Calculated properties

| compound | space group | case | functional | remark | result | experiment |
|---|---|---|---|---|---|---|
| InGaAl3N5 | R3m | +3% biaxial strain in (0001), no Poisson relaxation | PET-OMAD-S (machine-learned potential) | - | strain-induced change in total energy 26.14 meV/atom; average in-plane normal stress (+ tensile, − compressive) 11.29 GPa | - |
| Ba2RhTaO6 | Fm-3m | - | LDA | doubtful | static dielectric constant κ 19.4 | - |
| NaSbTi2O6 | C2/m | - | PBEsol | - | harmonic mean of the directional hole effective masses 1.151 m_0; Voigt–Reuss–Hill shear modulus 39.12 GPa; aggregate Young's modulus Y (VRH) 99.50 GPa; VRH Poisson's ratio 0.272; longitudinal wave speed c_L in a polycrystal 5.710 km/s | - |
| LaGe5 | Immm | under biaxial strain of +2.25% in the (100) plane | LDA | without LO-TO splitting | maximum zone-center phonon frequency (no LO-TO splitting) 202 cm-1 | - |
| I-copper tungsten sulfide | I-42m | - | r2SCAN+rVV10 | - | length of lattice vector a 5.393 Å; c 10.12 Å; mass density 4.956 g cm⁻³; nearest-neighbor distance averaged over all atoms 2.253 Å; average distance from Cu to its 4 nearest neighbors 2.303 Å | a = 5.444, c = 10.069 Å (powder XRD) |
| Zr2Pt2Se7Te | P3m1 | [1-100] axis strained uniaxially by +1% | HSE06+D3(BJ) | - | calculated band gap E_g 0.00 eV | - |
| HfAu2Al | Fm-3m | - | SCAN | - | calculated band gap E_g 0.00 eV | - |
| Al3SbTe2 | C2/m | - | r²SCAN | - | calculated band gap E_g 0.00 eV | - |
| CaCu2In | Fm-3m | - | PBEsol | - | bulk modulus B 72 GPa | - |
| Li2SrPbP2 | P-3m1 | - | PBEsol | doubtful: the gap is so narrow that the bands may be inverted | effective mass of electrons 0.19 m_0 | - |
| Zr4NiCo | I422 | - | HSE06 | - | density of states N(E) averaged over approximately E_F ± 0.4 eV 0.814 states/eV per atom; highest Γ-point phonon frequency of the simulation cell 203.7 cm-1 | - |
| ZnPt2In | Pmm2 | under biaxial strain of +0.5% in the (010) plane | HSE06 | - | lowest optical-branch frequency at the BZ center (negative for an imaginary mode) 41.32 cm-1 | - |
| Mo2Ru4AgAl | R-3m | - | PET-OMat-S (machine-learned potential) | - | lowest optical-branch frequency at the BZ center (negative for an imaginary mode) 112.7 cm-1 | - |
| Hf2ZrS4Te2 | P3m1 | pressurized to 4 GPa | LDA | - | V/N 21.1 Å³ per atom | - |
| KZnSb | P4/nmm | - | PBEsol | - | V/N 28.1 Å³ per atom | KZnSb (P63/mmc): volume = 31.24 Å³/atom (diffraction) |
| Na2BeGeSe2S2 | C2 | - | PBEsol | - | highest Γ-point phonon frequency of the simulation cell 558.9 cm-1; alloy formation enthalpy from the I-4 parent compounds Na2BeGeSe4 and Na2BeGeS4 3.829 meV/atom; harmonic mean of the directional hole effective masses 0.535 m_0 | - |